{"formula": "YInPb2O7", "sg": "Imma, orthorhombic", "case": "on the lattice of YInRu2O7", "xc": "r²SCAN+rVV10", "calculated lowest direct band-gap energy E_dir [eV]": 1.375}
{"formula": "CsTcF6", "sg": "R-3m, rhombohedral", "case": "-3% biaxial strain in the (0001) plane", "xc": "r2SCAN", "perpendicular strain ε⊥ along the (0001) normal [%]": 3.303}
{"formula": "Ag6In2SnSb", "sg": "P-6m2, hexagonal", "xc": "SevenNet-0 (machine-learned potential)", "K0 [GPa]": 65}
{"formula": "CoCuO4", "sg": "I41md, tetragonal", "case": "at 4 GPa", "xc": "PBEsol", "V/N [Å3/atom]": 8.8}
{"formula": "Fe6GaGe", "sg": "P4/mmm, tetragonal", "xc": "TM", "net magnetization [μB/atom]": 1.69}
{"formula": "Al6N2P3Sb", "sg": "Pm, monoclinic", "xc": "PBEsol", "V/N [Å3/atom]": 17.3}
{"formula": "VTaCoSi2", "sg": "I-4m2", "case": "on the lattice of ZrTaCoSi2", "xc": "MS0", "calculated energy band gap [eV]": 0.00}
{"formula": "Rb2CdTiO4", "sg": "I-4, tetragonal", "xc": "MACE-MPA-0 (machine-learned potential)", "lowest zone-center optical phonon frequency (negative if imaginary) [cm^-1]": 44.62}
{"formula": "MgAg2F8", "sg": "I422, tetragonal", "xc": "PBEsol", "remark": "doubtful: two programs disagree under PBEsol", "calculated energy band gap [eV]": 1.11}
{"formula": "MgSc3O", "sg": "Cmmm", "xc": "MACE-MPA-0 (machine-learned potential)", "V/N [Å3/atom]": 18.5}
{"formula": "ordered Cu5Al0.5In0.5", "sg": "P-62m, hexagonal", "case": "+1% biaxial strain in the (0001) plane", "xc": "r2SCAN", "a-axis length [Å]": 4.554, "lattice constant c [Å]": 8.444, "mass density [g/cm^3]": 8.509, "mean NN distance [Å]": 2.562, "shortest Cu nearest-neighbour distance [Å]": 2.534, "longest Cu–neighbour distance in the first coordination sphere [Å]": 2.717}
{"formula": "Ag2Zn2AlGaSe6", "sg": "P1, triclinic", "case": "-3% uniaxial strain along [010]", "xc": "r²SCAN+D3(BJ)", "V/N [Å3/atom]": 23.5}
{"formula": "InAsS2", "sg": "R-3m, rhombohedral", "xc": "MACE-MPA-0 (machine-learned potential)", "polycrystalline shear modulus in the Voigt-Reuss-Hill approximation [GPa]": 20.98, "polycrystalline Young's modulus (Hill) [GPa]": 56.82, "stiffness matrix element C11 [GPa]": 81.43, "stiffness matrix element C12 [GPa]": 43.25, "stiffness matrix element C13 [GPa]": 32.43, "stiffness matrix element C33 [GPa]": 259.7}
{"formula": "Zr3Pt4P4", "sg": "I-42m, tetragonal", "xc": "r²SCAN+D3(BJ)", "formation energy from the elements [eV per atom]": -0.90}
{"formula": "COS", "sg": "R3m, rhombohedral", "case": "-1% biaxial strain in the (10-10) plane", "xc": "HSE06+D3", "calculated energy band gap [eV]": 6.15}
{"formula": "UPd2Al3", "sg": "P6/mmm, hexagonal", "xc": "PBEsol", "remark": "not the ground state", "N(E) within ~0.2 eV of EF [states/eV per atom]": 1.429, "spin polarisation in the vicinity of the Fermi level [%]": 70.57, "maximum local spin moment [Bohr magnetons]": 1.969, "experiment": "ordered moment 0.85 μB (hexagonal, for U)"}
{"formula": "Ca3Mg2Li2P4", "sg": "P-3m1, trigonal", "xc": "PBEsol", "lowest zone-center optical phonon frequency (negative if imaginary) [cm^-1]": 96.77, "E_onset (α = 10 μm⁻¹) [eV]": 2.240, "reflectance (589 nm) [%]": 36.15, "real refractive index (589 nm)": 3.994, "absorption index k at 589 nm": 0.286, "real refractive index (193 nm)": 1.229}
{"formula": "Ca4N2Se", "sg": "Cmcm", "xc": "PET-OMat-S (machine-learned potential)", "V/N [Å3/atom]": 20.1}
{"formula": "NiAu", "sg": "R-3m, rhombohedral", "xc": "PBEsol", "N(E) within ~0.2 eV of EF [states/eV per atom]": 1.310, "mean Fermi speed [10⁵ m/s]": 2.887, "spin polarisation in the vicinity of the Fermi level [%]": -67.77, "maximum local spin moment [Bohr magnetons]": 0.473}
{"formula": "MgZnGa2Al2O8", "sg": "Imm2, orthorhombic", "case": "-1% biaxial strain in the (001) plane", "xc": "r2SCAN", "remark": "doubtful", "mh* (harmonic average over directions) [mₑ]": 1.939}
{"formula": "Ni2Ag2In5Bi", "sg": "P3m1, trigonal", "xc": "PET-OMat-S (machine-learned potential)", "formation energy from the elements [eV per atom]": 0.00}
{"formula": "c-TiS2", "case": "-2.4% uniaxial strain along [001], other dimensions held", "xc": "ωB97X", "calculated lowest direct band-gap energy E_dir [eV]": 4.120}
{"formula": "Ag2ZnSnS2Te2", "sg": "P1, triclinic", "xc": "PBEsol", "V/N [Å3/atom]": 26.6}
{"formula": "Nb5V2", "sg": "I4/mmm, tetragonal", "xc": "r2SCAN", "a-axis length [Å]": 3.225, "lattice constant c [Å]": 22.48, "mass density [g/cm^3]": 8.046, "mean NN distance [Å]": 2.765, "shortest V nearest-neighbour distance [Å]": 2.664, "longest V–neighbour distance in the first coordination sphere [Å]": 3.241}